Calculated properties

compound	space group	case	measured	theory	remark	result
ordered LaCl$_{1.5}$I$_{1.5}$	Amm2, #38	-	-	PBE+D3(BJ)	-	bulk modulus 26 GPa
Ni$_{5}$Hg$_{2}$GaC$_{2}$	P4/mbm, #127	-	-	GGA-PBE	-	largest spin moment on one atom 0.000 μB
GaAlSb2	R3m	-1.5% uniaxial strain along [11-20]	-	GGA-PBEsol	-	mean transverse strain 0.371 %
ZrSiC$_{2}$	P3m1, #156	-	-	HSE06@PBE	-	theoretical band gap 1.35 eV
Pb$_{3}$ZrTi$_{2}$O$_{9}$	Cmm2, #35	-	-	GGA-PBE	doubtful	lattice constant c 4.615 Å
bismuth antimonide (BiSb)	P2/m, #10	-	-	MACE-MPA-0 (machine-learned potential)	-	volume 34.8 Å³/atom
indium nitride (InN)	-	-	C12 = 104 GPa (wurtzite, 300 K); InN (P63mc): C11 = 225 GPa (film, grazing-incidence inelastic x-ray scattering), C13 = 108 GPa (film, grazing-incidence inelastic x-ray scattering), C33 = 265 GPa (film, grazing-incidence inelastic x-ray scattering)	GGA-PBE	-	shear modulus (Hill average) 51.02 GPa; Young's modulus (Hill average) 133.1 GPa; elastic constant C11 187.0 GPa; elastic constant C12 84.80 GPa; elastic constant C13 71.72 GPa; elastic constant C33 191.0 GPa
Li3Ga2FeS6	-	sheet	-	HSE	not the ground state	ionization energy 7.39 eV
HfSi2O6	C222	-	-	GGA-PBE	-	mean electron mass 0.58 m_e
InAlO$_{3}$	R3c, #161	+4.5% biaxial (11-20) strain at constant perpendicular cell length	-	GGA-PBEsol	-	mean distance to the nearest neighbour 1.973 Å; shortest distance from O to its first shell of neighbours 1.913 Å; longest distance from O to its first shell of neighbours 2.311 Å
TiGaSb	Fdd2, #43	-	-	LDA	-	volume 17.7 Å³/atom
CdGe$_{2}$SiTe$_{5}$	P3m1, #156	(0001) biaxial strain, ε = -1.6%	-	rev-vdW-DF2	-	lattice constant a 4.068 Å; lattice constant c 16.93 Å; density 6.322 g/cm³; mean distance to the nearest neighbour 2.871 Å; shortest distance from Si to its first shell of neighbours 2.760 Å; longest distance from Si to its first shell of neighbours 2.998 Å
BaPbTi$_{2}$O$_{6}$	Pmm2, #25	(100) biaxial strain, ε = +1.5%	-	GGA-PBE	doubtful	hole mass (harmonic mean over directions) 1.467 m_e
Mg$_{4}$TiSnO$_{8}$	F-43m, #216	in the unit cell of Mg$_{4}$SnSiO$_{8}$	-	GGA-PBEsol	-	static permittivity 9.2
LaAl$_{2}$Ge$_{2}$	P-3m1, #164	-	-	PBE+D3(BJ)	-	energy of formation -0.46 eV/atom
zirconium germanate (ZrGeO$_{4}$)	Pmn2$_{1}$, #31	(100) biaxial strain, ε = +1.5%	unstrained ZrGeO4 (I41/a): volume = 10.41 Å³/atom (diffraction)	PET-OMAD-S (machine-learned potential)	-	volume 11.3 Å³/atom
ordered MoSe$_{1.5}$Te$_{0.5}$	P3m1, #156	-	-	LDA (VWN)	-	mean electron mass 0.51 m_e
Ru$_{2}$NbN$_{3}$	P-3m1, #164	-	-	optB88-vdW	doubtful: it includes the strain energy of another functional's geometry	energy of formation -0.12 eV/atom
InBP2	R3m	-	-	PET-MAD-S 1.6 (machine-learned potential)	-	volume 18.2 Å³/atom
1T-HfSe2	P-3m1	-1.5% biaxial strain in the (0001) plane	-	r2SCAN+rVV10	-	energy relative to the unstrained cell 5.643 meV/atom; mean in-plane stress, positive in tension -2.377 GPa
simple cubic Se	Pm-3m	-	Se (phase not stated): density = 4.79 g/cm³ (given as specific gravity)	LDA	-	density 6.158 g/cm³; mean distance to the nearest neighbour 2.772 Å; lattice constant a 2.772 Å; mean distance from the Se site to its 6 nearest neighbours 2.772 Å
LuMnCo	Imma, #74	-	-	SevenNet-0 (machine-learned potential)	not the ground state	volume 15.1 Å³/atom
calcium oxide (CaO)	-	-	highest zone-centre phonon = 311 cm⁻¹	PBE+D3(BJ)	without LO-TO splitting	top optical phonon 287 cm-1
Ag	Fm-3m	+3.6% uniaxial strain along [110]	unstrained Ag (Fm-3m): volume = 17.05 Å³/atom (293 K, diffraction)	PET-OMAD-S (machine-learned potential)	-	volume 16.8 Å³/atom